Calculated properties

β-silver(I) telluride [P2₁/c, No. 14], (001) in-plane biaxial strain of +1.5%
functional: r2SCAN meta-GGA
volume: 23 Å³ per atom
experiment: unstrained Ag2Te (P21/c): volume 22.56 Å³/atom (297 K, diffraction)

WSi₃C₄ [P3m1, No. 156], (0001) in-plane biaxial strain of +0.75%
functional: r2SCAN meta-GGA
volume: 11 Å³ per atom

TaNb₂N₃ [Immm, No. 71]
functional: DFT (PBEsol)
energy of formation: -1.2 eV per atom

berlinite aluminium phosphate [P3₁21, No. 152], +2% biaxial strain in (0001), no Poisson relaxation
functional: HSE06@PBE
calculated band gap: 7.3 eV
experiment: unstrained AlPO4 (phase not stated): optical gap 8.1 eV

double perovskite Ba₂LiOsO₆, (111) in-plane biaxial strain of +1.5%
functional: HSE06 hybrid DFT
largest spin moment on one atom: 0.674 μB

CuPt-ordered Ga₂PAs, (112̄0) in-plane biaxial strain of +0.75%
functional: PET-OMat-S (machine-learned potential)
energy relative to the unstrained cell: 1.196 meV/atom
mean in-plane stress, positive in tension: 1.113 GPa

La5N4Sb [C2/m], -1% biaxial strain in the (010) plane
functional: PET-OMat-S (machine-learned potential)
volume: 22 Å³ per atom

wurtzite indium(III) antimonide [P6₃mc, No. 186]
functional: DFT-LDA
volume: 33 Å³ per atom
experiment: InSb (F-43m): volume 34.12 Å³/atom (diffraction)